With HSE, we obtain for intermetallic Fe2In3 (space group P-3m1) a density of electronic states g(E) within roughly 0.2 eV on either side of the Fermi level of 0.230 states/eV per atom, a spin polarisation of the electronic states near the Fermi level of -10.14 % and a largest single-site spin moment (m_max) of 2.893 μB.
With PET-OMat-S (machine-learned potential), we obtain for intermetallic CaCu4In (space group F-43m) (uniaxial strain ∥ [001]: +1.5%, transverse dimensions constant) a strain energy per atom of 1.336 meV atom⁻¹ and a σ (uniaxial, tension positive) of 1.748 GPa.
With PET-OMAD-S (machine-learned potential), we obtain for intermetallic Ag2Au4In (space group Cm) an isotropic shear modulus μ (Hill approximation) of 26.30 GPa, a Hill-averaged Young's modulus of 73.85 GPa, a highest Gamma-point phonon wavenumber of the calculated cell of 142.6 1/cm, a ΔH_mix relative to Ag6In (C2/m) and Au6In (C2/m) of -35.96 meV atom⁻¹, a ν_VRH of 0.404 and a polycrystalline P-wave velocity of 3.269 km s⁻¹.
With SevenNet-0 (machine-learned potential), we obtain for rock-salt BaO (space group Fm-3m) (+2.4% uniaxial strain along [001], other dimensions held) a strain energy per atom of 4.026 meV atom⁻¹ and a σ (uniaxial, tension positive) of 2.326 GPa.
With GGA-PBEsol, we obtain for PrAgGa2Al (space group I-4m2) a density of electronic states g(E) within roughly 0.2 eV on either side of the Fermi level of 1.698 states/eV per atom, a spin polarisation of the electronic states near the Fermi level of 83.65 % and a largest single-site spin moment (m_max) of 2.116 μB.
Calculations on At6F3LaSc2 (space group Cm) with PET-MAD-S 1.6+D3(BJ) (machine-learned potential) yield a minimum optical phonon frequency ω_min at the Γ point (imaginary modes negative) of 45.81 1/cm.
Calculations on intermetallic Co2RhNi3Sc6 (space group Immm) with r²SCAN (remark: without LO-TO splitting) yield a maximum zone-center phonon frequency (no LO-TO splitting) of 293 1/cm.
Calculations on intermetallic Ba7CaCd2 (space group P1) with optB88-vdW (remark: doubtful: it includes the strain energy of another functional's geometry) yield an E_f of -0.14 eV/atom.
With DFT-LDA, we obtain for Pb4CdTe2Se3 (space group Cm) (remark: doubtful: it includes the strain energy of another functional's geometry) an E_f of -0.38 eV/atom.
Measurements on unstrained Sb2Te3 (rhombohedral, R-3m) find a highest zone-centre phonon of 165 cm⁻¹ (Raman spectroscopy). Calculations on α-Sb2Te3 (uniaxial strain ∥ [1-100]: +1.6%, transverse dimensions constant) with rVV10 (remark: without LO-TO splitting) yield a maximum zone-center phonon frequency (no LO-TO splitting) of 152 1/cm.
With r²SCAN, we obtain for intermetallic Mg2HfZr3In6 (space group I4mm) (under 1.5 GPa) a density of electronic states g(E) within roughly 0.4 eV on either side of the Fermi level of 0.483 states/eV per atom.
With r²SCAN, we obtain for AlGaPSb (space group Pmc2_1) an E_f of -0.38 eV/atom.
With GGA-PBEsol, we obtain for anti-CdI2-type OTi2 (space group P-3m1) ([11-20], [1-100] shear strain component = +4.5%) a density of electronic states g(E) within roughly 0.2 eV on either side of the Fermi level of 0.360 states/eV per atom, an average Fermi velocity of 3.610 10⁵ m/s, a strain energy per atom of 9.808 meV atom⁻¹ and a shear stress of 5.893 GPa.
With DD-r2SCANH, we obtain for B3Ca5FO9 (space group Cm) (+1.5% strain applied along the [010] axis) a calculated band gap E_g of 8.06 eV.
Calculations on PtGeS2Se (space group C2/m) with rVV10 (remark: without LO-TO splitting) yield a maximum zone-center phonon frequency (no LO-TO splitting) of 380 1/cm.
Calculations on HgPbSe2 (mercury lead selenide) (space group P-4m2) ((110)-plane biaxial strain: +3%, cell clamped out of plane) with M11 yield a calculated band gap E_g of 4.64 eV.
With HSE12, we obtain for Ag2S2Se2SiZn (space group Fmm2) (keeping the Ag2ZnGeS2Se2 lattice) a calculated E_g (direct) of 1.997 eV.
Calculations on intermetallic CaIrRh (space group Imma) (keeping the SrIrRh lattice) with optB88-vdW yield a calculated band gap E_g of 0.00 eV.
Calculations on intermetallic Sc6CuAuIn4 (space group I4/mmm) (biaxial ε_∥ = +1.5%, (001) plane) with r²SCAN yield a relative change in the (001) interplanar spacing of -2.126 %.
Calculations on intermetallic YAu2Al3 (space group P6/mmm) with PET-OMAD-S (machine-learned potential) yield a minimum optical phonon frequency ω_min at the Γ point (imaginary modes negative) of 90.98 1/cm.
Calculations on intermetallic RuCoAl (space group Cmcm) (biaxial ε_∥ = -1.6%, (001) plane) with GGA-PBEsol yield a density of electronic states g(E) within roughly 0.2 eV on either side of the Fermi level of 0.950 states/eV per atom, a spin polarisation of the electronic states near the Fermi level of -10.73 %, a largest single-site spin moment (m_max) of 1.468 μB, a strain energy per atom of 8.940 meV atom⁻¹ and an avg. in-plane stress (+ = tension) of -7.156 GPa.
With PET-OMat-S (machine-learned potential), we obtain for In3AlP4 (space group Pmm2) a mean phonon thermal conductivity κ_ph at a temperature of 300 K of 26.82 W/(m K) and an isotopically pure lattice thermal conductivity κ_pure at 300 K, averaged over x, y and z of 26.91 W/(m K).
Calculations on AsCuIn2Te2 (space group I-4m2) with vdW-DF2 yield a minimum optical phonon frequency ω_min at the Γ point (imaginary modes negative) of 36.07 1/cm.
Calculations on AsLaORh (space group P4/nmm) with GGA-PBEsol yield an elastic tensor component C33 of 117.0 GPa, an elastic tensor component C44 of 51.23 GPa, a ν_VRH of 0.296, a polycrystalline P-wave velocity of 4.606 km s⁻¹, a polycrystalline shear wave velocity of 2.481 km s⁻¹ and a θ_D^el of 316.9 K.